When Zr6O3N (R-3) is calculated with r²SCAN, the density ρ is 7.019 g/cm³, the average nearest-neighbor distance is 2.250 Å, the cell parameter a is 5.632 Å and the c lattice constant is 31.49 Å.
When triclinic Ta-V-Au compound Ta3VAu2 (P1) is calculated with PET-MAD-S 1.6 (machine-learned potential), the K0 is 176 GPa.
When monoclinic YScCu2Te4 (yttrium scandium copper telluride) (P2/m) is calculated with N12, the ΔEf is -0.75 eV per atom.
When tetragonal Y2SiWO8 (I-4) is calculated with r²SCAN, the theoretical energy band gap is 3.22 eV.
When monoclinic CaGa4O7 (calcium gallium oxide) (C2/c) (+1.5% [010] uniaxial strain) is calculated with r²SCAN, the strain energy is 1.130 meV atom⁻¹ and the uniaxial stress σ (positive in tension) is 1.812 GPa.
We ran HSE06 on Pt2Ag3 (I4/mmm) and found that its elastic modulus C33 is 179.0 GPa, its elastic modulus C44 is 56.79 GPa, its Voigt-Reuss-Hill Poisson ratio ν_VRH is 0.362, its polycrystalline longitudinal sound velocity is 3.751 km s⁻¹, its polycrystalline shear wave velocity is 1.746 km s⁻¹ and its elastic Debye temperature θD is 230.3 K.
When Sr2Zr3O8 (C2/m) is calculated with r2SCAN+D3(BJ)-ATM, the ΔEf is -3.60 eV per atom.
In the lab, unstrained AuCu (P4/mmm) shows a volume of 14.39 Å³/atom (diffraction). When L10 AuCu (+1.6% [110] uniaxial strain) is calculated with PET-MAD-S 1.6 (machine-learned potential), the volume per atom is 14.6 Å³ per atom.